Simulation summary

Cd6S3Se4Sn (Cm), +2% biaxial strain parallel to (001) | DFT-r2SCAN | volume 22.9 Å³/atom
CuLa3N3 (P4/mmm) | DFT-HSE06 | volume 17.6 Å³/atom
Cr4P7Sb (P1) | DFT-r2SCAN | volume 13.5 Å³/atom
Cr4V9 (R-3m) | DFT-r2SCAN (remark: doubtful: the run may have ended in a false, metastable or unconverged electronic or spin state) | volume 13.0 Å³/atom
AlGaSe2 (I4/mcm), +0.5% biaxial strain parallel to (001) | SCAN+rVV10 | volume 23.5 Å³/atom
C4CrHfTa2 (C2/m) | DFT-PBEsol | volume 10.7 Å³/atom
FeNi4SnZn2 (P4/mmm) | DFT-PBEsol (remark: not the ground state) | volume 12.3 Å³/atom
RbScO2 (R-3m) | optB88-vdW | volume 14.8 Å³/atom [observed: RbScO2 (P63/mmc): volume = 14.63 Å³/atom (diffraction)]
Bi2CN2O2 (P-3m1) | DFT (LDA) | volume 15.4 Å³/atom
Se (R-3), at 1.5 GPa | r2SCAN+rVV10 | volume 25.1 Å³/atom [observed: Se (R-3) at ambient pressure: volume = 27.51 Å³/atom (diffraction)]
orthorhombic Cu2GeSe3 (Imm2), +1.5% uniaxial strain along [010] | DFT-r2SCAN | volume 21.7 Å³/atom [observed: unstrained Cu2GeSe3 (Cc): volume = 21.48 Å³/atom (293 K, diffraction)]
In2Ga2BAs5 (Imm2), Imm2 order with 60% unlike pairs | PET-OMAD-S+D3(BJ) (machine-learned potential) | volume 22.0 Å³/atom
GeHf3Si2V3 (P-62m) | PET-OMat-S (machine-learned potential) | volume 16.8 Å³/atom
CrMn3Nb2Ru6 (C2/m) | DFT-r2SCAN | volume 14.3 Å³/atom
Ga4S2SeTe (P1) | rev-vdW-DF2 | volume 25.0 Å³/atom
BeHgSe3Zn (Cm) | DFT-PBEsol | volume 22.2 Å³/atom
AlMoNiTa (F-43m), +1.5% uniaxial deformation along [001] | SOGGA | volume 14.4 Å³/atom
TiSnO4 (I-4m2) | DFT-PBEsol | volume 12.6 Å³/atom
B4Hf2Nb (Immm) | MS0 | volume 11.1 Å³/atom
Mo5N7VZr (R3m) | MACE-MPA-0 (machine-learned potential) | volume 10.7 Å³/atom
B2CaPt6 (P6/mmm), at 4.5 gigapascals | PET-OMAD-S (machine-learned potential) | volume 15.7 Å³/atom
Al3Ir2Pt (P4/mmm) | TPSS | volume 14.0 Å³/atom
MoCo3 (R-3m) | SevenNet-l3i5 (machine-learned potential) | volume 11.6 Å³/atom [observed: MoCo3 (P63/mmc): volume = 11.69 Å³/atom (diffraction)]
La2Ir3CuGa4 (P-4m2), +2% biaxial strain in the (110) plane | DFT-r2SCAN | volume 19.0 Å³/atom